WTi₃O₈ (space group C222) was studied in PBE, where its maximum spin magnetic moment on a single atom equals 0.281 Bohr magnetons. wurtzite CdS (space group P6₃mc) was studied in PBE+D4, where its frequency of the lowest Γ-point optical mode (negative values denote imaginary frequencies) equals 37.15 cm-1. Within PBEsol, ErGa₂ (space group P6/mmm) is found to have a mean atomic volume of 19.4 Å³ per atom. In the lab, it shows a volume of 20.26 Å³/atom (diffraction). A 2D sheet of SnTiSe₄ was studied in PBEsol (remark: doubtful), where its mean density of states in a window of roughly ±0.2 eV centred on EF equals 0.204 states/eV per atom. Within MACE-MPA-0+D3(BJ) (machine-learned potential), a 2D sheet of LiSbSe₂ (in-plane strain: -1%, biaxial) (remark: without LO-TO splitting) is found to have a highest-frequency Γ mode without LO–TO splitting of 257 cm-1. Within HSE03, a 2D sheet of Bi₂SSeTe (in-plane strain: -1.5%, biaxial) (remark: doubtful) is found to have a CBM depth below vacuum of 4.35 eV. Ti₄GaAl₃ (space group Pmmm) was studied in optB86b-vdW (remark: doubtful: it includes the strain energy of another functional's geometry), where its ΔHf equals -0.44 eV atom⁻¹. Within LDA, zinc-blende GaP (under biaxial strain of +2% in the (110) plane, other dimensions fixed) is found to have a frequency of the lowest Γ-point optical mode (negative values denote imaginary frequencies) of 345.6 cm-1. Within LAK, FePtPd₆ (space group P4/mmm) (cell parameters taken from FePtNi₆) is found to have a mean density of states in a window of roughly ±0.2 eV centred on EF of 0.634 states/eV per atom, a spin polarisation near the Fermi level of -39.09 % and a maximum spin magnetic moment on a single atom of 3.232 Bohr magnetons. Within mBJ, GeSiO₄ (space group P2₁) ([001] axis strained uniaxially by +0.8%) is found to have a reciprocal of the direction-averaged inverse hole effective mass of 3.760 m₀. Cd₃Zn₅S₈ (space group P3m1) was studied in PBEsol, where its a-axis lattice constant equals 3.896 Å, its lattice parameter c equals 25.83 Å, its density equals 4.502 g cm⁻³ and its mean NN distance equals 2.363 Å. Within PBE, In₃NPAs (space group Cm) (ε = +1.6% along [001], all other strain components zero) is found to have a mean NN distance of 2.357 Å, a distance from phosphorus to the closest atom in its first coordination shell of 2.567 Å and a first-shell P bond distance (max.) of 2.601 Å. W₂S₃Te (space group Pmn2₁) was studied in vdW-DF2, where its electron effective mass m* equals 0.58 m₀. W₃NbSe₅Te₃ (space group P3m1) was studied in PET-OMat-S (machine-learned potential) (remark: doubtful: it includes the strain energy of another functional's geometry), where its ΔHf equals -0.41 eV atom⁻¹. Within r2SCAN, TiNbCuAl5 (space group P4/mmm) (+2% biaxial strain in the (001) plane, other dimensions held) is found to have a mean NN distance of 2.739 Å, a distance from niobium to the closest atom in its first coordination shell of 2.739 Å and a first-shell Nb bond distance (max.) of 2.937 Å. benitoite (BaTiSi₃O₉) was studied in optB88-vdW, where its computed direct band gap equals 3.215 eV.